## Sr2ZnWO6 (space group Fm-3m)
PBEsol results
volume per atom: 12.5 Å³ per atom
measured: volume 12.59 Å³/atom (diffraction)

## CsGaS2-mC16, +1% uniaxial strain parallel to [010]
PBE+D4 results
volume per atom: 31.5 Å³ per atom
measured: unstrained CsGaS2 (C2/c): volume 30.83 Å³/atom (diffraction)

## stannite Cu2ZnSnSe4, +1.5% (100) biaxial strain, out-of-plane dimension fixed
PBE results
E_strain: 3.931 meV/atom
mean in-plane stress (negative in compression): 1.700 GPa

## Ag2Cu3Se4 (space group P-43m, #215)
SevenNet-l3i5 (machine-learned potential) results
remark: without LO-TO splitting
top zone-centre optical mode: 241 cm⁻¹

## Sn2ZrPtS4Se4, sheet, +3% uniaxial strain in its plane, at right angles to a shortest lattice vector, other dimensions held
PBE0@PBE results
calculated Eg: 1.62 eV

## Pb3GeSSe2Te, two-dimensional structure, +1.5% uniaxial strain along the shortest lattice vector
PBE results
lattice parameter along the a axis: 4.399 Å
b: 8.621 Å
mean nearest-neighbour distance: 2.754 Å
out-of-plane distance between the outermost atoms: 3.137 Å
min. Pb–1NN distance: 2.791 Å
largest Pb–ligand distance in the first coordination shell: 3.254 Å

## W2C (space group Pbcn, #60), +1.6% [001] uniaxial strain, lateral dimensions fixed
PBEsol results
mean nearest-neighbour distance: 2.107 Å
min. C–1NN distance: 2.107 Å
largest C–ligand distance in the first coordination shell: 2.122 Å

## MoW2O9 (space group Cmmm, #65), -1.5% uniaxial strain parallel to [001]
r2SCAN results
lattice parameter along the a axis: 7.391 Å
b: 12.79 Å
c lattice constant: 3.738 Å
calculated density: 5.711 g/cc
mean nearest-neighbour distance: 1.885 Å
min. Mo–1NN distance: 1.869 Å